Computed values

| formula | space group | system | theory | average volume per atom [Å^3/atom] | lab value |
|---|---|---|---|---|---|
| ordered Si0.25Ge0.75 | No. 156 | (0001)-plane biaxial strain: +2% | CHGNet 0.3.0 (machine-learned potential) | 23.3 | - |
| lanthanum silver oxide LaAgO2 | No. 166 | - | DFT (PBE) | 20.0 | - |
| willemite-II Si3N4 | I-43d | -1% uniaxial strain along [111] | DFT-LDA | 9.4 | unstrained Si3N4 (P63/m): volume = 10.40 Å³/atom (295 K, diffraction) |
| ordered GaAs0.25P0.75 | No. 215 | +1.2% strain applied along the [110] axis | PET-MAD-S 1.6 (machine-learned potential) | 21.0 | - |
| Na2H2AsI | No. 6 | - | DFT (PBEsol) | 20.3 | - |
| cadmium indium selenide CdIn2Se4 | No. 121 | at 3 gigapascals | RPBE | 28.6 | - |
| calcium lead titanium oxide CaPbTi2O6 | No. 25 | - | DFT (PBEsol) | 12.6 | - |
| half-Heusler SnPdTi | No. 216 | - | DFT (PBEsol) | 19.2 | - |
| strontium hafnium oxide SrHfO3 | No. 160 | at 20 gigapascals | SevenNet-l3i5 (machine-learned potential) | 12.9 | - |
| cobalt iron selenide CoFeSe2 | No. 115 | - | rev-vdW-DF2 | 17.9 | - |
| FeCoNi6 | R-3m | - | MEAM (force field) | 11.1 | - |
| ScAlO3 | R3c | +1.2% uniaxial strain along [11-20] | MACE-MPA-0 (machine-learned potential) | 10.1 | unstrained ScAlO3 (Pnma): volume = 9.30 Å³/atom (283 K, diffraction) |
| B3P2As | No. 119 | +0.5% strain applied along the [100] axis | DFT-LDA | 12.0 | - |
| Er-Fe-Sn compound Er2Fe2Sn | No. 127 | - | DFT (PBE) | 20.2 | - |
| hafnium tin chloride HfSnCl8 | No. 3 | -4.5% strain applied along the [100] axis | PET-MAD-S 1.6+D3(BJ) (machine-learned potential) | 26.6 | - |
| Pb6MgZnSe8 | P2/m | - | GFN1-xTB (tight binding) | 24.8 | - |